First-principles data

## chalcopyrite CuAlTe2
r²SCAN0 results
calculated band gap: 3.2 eV
experimental value: band gap 2.18 eV (single crystal, 80 K, absorption edge from transmission and reflection)

## Ni2ScGe2 (nickel scandium germanide) (I4/mmm)
r²SCAN results
formation energy: -0.6 eV per atom

## InAl4P5 (indium aluminum phosphide) (Imm2)
HSE06 results
calculated smallest direct gap: 2.104 eV
hole mass (harmonic mean over directions): 0.452 m_e

## Cs2Hg2Br2ICl3 (Pm)
PBEsol+D3 results
remark: doubtful: it includes the strain energy of another functional's geometry
energy of mixing from CsHgBrI2 and CsHgBrCl2 in the P21/m structure: -10.72 meV/atom

## intermetallic PdCu (P4/mmm), same cell size and shape as AuCu
r²SCAN results
density of states within about 0.2 eV of the Fermi level: 0.547 states/eV per atom
mean Fermi velocity: 5.541 10⁵ m/s

## In2C3N6 (C2/m), +3% uniaxial strain along [100]
r²SCAN results
lowest optical phonon at the zone centre (negative if imaginary): -38.12 cm⁻¹

## Cu2HgZrSe2Te2 (Fmm2), biaxially strained by +2% in the (100) plane
HSE06 results
volume: 28 Å³ per atom

## In2PAs (P3m1), biaxially strained by +2.4% in the (0001) plane
r²SCAN results
strain normal to the (0001) plane: -1.217 %

## Cd3PbSn2S6 (Pm)
PBEsol results
mean distance from Pb to its 6 nearest neighbours: 2.921 Å
mean distance from Cd to its 6 nearest neighbours: 2.754 Å

## Ca2ScTaO6 (calcium scandium tantalum oxide) (I4/m)
AM05 results
volume: 12 Å³ per atom

## HgZn3STe3 (R3m)
N12 results
volume: 28 Å³ per atom

## Be2RuH6 (Fm-3m)
r²SCAN+D3(BJ) results
remark: without LO-TO splitting
highest zone-center phonon frequency: 2299 cm⁻¹

## SrAgO2 (P4/mmm)
r²SCAN results
density of states within about 0.2 eV of the Fermi level: 0.153 states/eV per atom
mean Fermi velocity: 8.421 10⁵ m/s
shear modulus (Hill average): 53.59 GPa
Young's modulus (Hill average): 137.5 GPa
elastic constant C11: 277.4 GPa
elastic constant C12: 112.2 GPa

## Zn2Hg3STe4 (Cm)
MACE-MPA-0 (machine-learned potential) results
volume: 32 Å³ per atom

## Ba2TaSnO6 (P4/mmm), +0.75% uniaxial strain along [110]
HISS results
volume: 14 Å³ per atom

## GaAl3P2Bi2 (R3m), biaxially strained by -0.75% in the (0001) plane
HSE03 results
volume: 26 Å³ per atom